Simulation summary

sX-LDA gives cubic LiNbRhTl (F-43m) a theoretical E_g (direct) of 1.168 eV and an orientationally averaged effective hole mass (harmonic average) of 0.395 mₑ.

HSE06+D3 predicts that monoclinic C7H8Cl2O4 (C2) (under 4 GPa pressure) has a theoretical E_g (direct) of 5.223 eV.

PBEsol predicts that tetragonal Cu2ZnSnS4 (I-4) (+2.4% (110) biaxial strain, out-of-plane dimension fixed) (remark: doubtful: the gap is so narrow that the bands may be crossed or inverted) has a theoretical E_g (direct) of 0.030 eV.

evGW0@r2SCAN gives chalcopyrite AgAlS2 (I-42d) (under +1.5% shear between [110] and [001]) a theoretical E_g (direct) of 3.422 eV. Experimentally, unstrained AgAlS2 (chalcopyrite, I-42d) has a band gap of 3.13 eV.

TASK gives triclinic C9H6FNO3Se (P-1) a theoretical E_g (direct) of 3.729 eV.

HSE06@PBE predicts that monoclinic GaAl5P4As2 (Cm) ((001) biaxial strain, ε = -2%) has a theoretical E_g (direct) of 2.359 eV.

LDA gives NaLi2Y3S6 (C2/m) a theoretical E_g (direct) of 2.375 eV.

HSE06 gives monoclinic BaMg2Si2O7 (C2/c) ((001) biaxial strain, ε = +1.5%) a theoretical E_g (direct) of 6.335 eV, an E(ε) − E(0) of 1.100 meV per atom and a mean in-plane stress σ_∥ (positive = tensile) of 0.821 GPa.

B3PW91 predicts that trigonal Ga3AlPAs3 (P3m1) (+2% (10-10) biaxial strain, out-of-plane dimension fixed) has a theoretical E_g (direct) of 1.783 eV.

evGW0@PBEsol gives orthorhombic Ga3Al2P4Sb (Imm2) ((001) biaxial strain, ε = +4.5%) a theoretical E_g (direct) of 1.162 eV.

MGGAC predicts that LiNbFeSn (F-43m) (+1% biaxial strain in the (001) plane) has a theoretical E_g (direct) of 1.417 eV.

HSE06+D3 predicts that triclinic C6H4ClNO2 (P-1) (under 4.5 GPa pressure) has a theoretical E_g (direct) of 4.328 eV and an orientationally averaged effective hole mass (harmonic average) of 4.590 mₑ.

r²SCAN gives tetragonal Cs3TaSe4 (I-42m) a theoretical E_g (direct) of 2.601 eV.

B3LYP gives trigonal TiPtS2Se2 (P-3m1) ((11-20) biaxial strain, ε = -0.75%) a theoretical E_g (direct) of 0.707 eV.

HSE06 gives monoclinic Y6ScBN8 (P2/m) a theoretical E_g (direct) of 1.293 eV.

HSE06 predicts that half-Heusler ZrPdPb has a theoretical E_g (direct) of 1.394 eV, a Hill shear modulus of 55.50 GPa, a Young's modulus (Voigt–Reuss–Hill average) of 144.5 GPa, a single-crystal elastic constant C11 of 183.0 GPa, a single-crystal elastic constant C12 of 91.01 GPa and a single-crystal elastic constant C44 of 62.92 GPa.

LDA gives monoclinic PS2 (C2) a theoretical E_g (direct) of 2.118 eV.

mBEEF predicts that monoclinic Pb6S5Se (C2/m) (-1.6% uniaxial deformation along [100]) has a theoretical E_g (direct) of 0.787 eV.

HSE06 predicts that orthorhombic YLuO3 (Pnma) ((100) biaxial strain, ε = +1.5%) has a theoretical E_g (direct) of 5.899 eV.

SG4 predicts that PF3 (Ama2) (at 8 GPa) has a theoretical E_g (direct) of 5.684 eV.

HSE06 gives trigonal YAuTe2 (P-3m1) a theoretical E_g (direct) of 1.072 eV.

HSE06 predicts that rhombohedral PbIn2SnO6 (R-3) (under 3 GPa pressure) has a theoretical E_g (direct) of 3.092 eV.

GLLB-SC gives tetragonal BeMg4Se5 (I-4) a theoretical E_g (direct) of 5.034 eV.

HSE06 predicts that tetragonal Cu2ZnGeTe4 (I-4) (+0.5% uniaxial deformation along [001]) has a theoretical E_g (direct) of 0.732 eV.

HSEsol predicts that rhombohedral AcCd2BiO6 (R3) (-3.6% (0001) biaxial strain, out-of-plane dimension fixed) has a theoretical E_g (direct) of 2.516 eV.

HSE06+D3(BJ) gives C10H10F4N2Zn (P21/c) a theoretical E_g (direct) of 3.903 eV and an orientationally averaged effective hole mass (harmonic average) of 4.291 mₑ.

HSE06 predicts that trigonal K2SrPbSi2O7 (P3) has a theoretical E_g (direct) of 4.778 eV and a median ħω of optical transitions of 10.90 eV.

CAM-B3LYP gives orthorhombic TlOCl (Pmmn) a theoretical E_g (direct) of 4.899 eV.

HSE03 gives hexagonal W3MoS8 (P-6m2) a theoretical E_g (direct) of 1.751 eV. Measurements on Mo0.25W0.75S2 (alloy, P63/mmc) find a band gap of 2.27 eV (1 layer, 300 K, scanning tunnelling spectroscopy).

DD-r2SCANH predicts that C4H12I4N2 (P-1) (at 3 GPa) has a theoretical E_g (direct) of 3.341 eV.

r²SCAN gives Zn2SiO4-V ((001) biaxial strain, ε = +3%) a theoretical E_g (direct) of 3.059 eV. In the lab, unstrained Zn2SiO4 (willemite, R-3) shows a band gap of 5.4 eV.

r²SCAN gives rhombohedral Ga4AlPN6 (R3) (keeping the Ga4AlBN6 lattice) a theoretical E_g (direct) of 2.103 eV.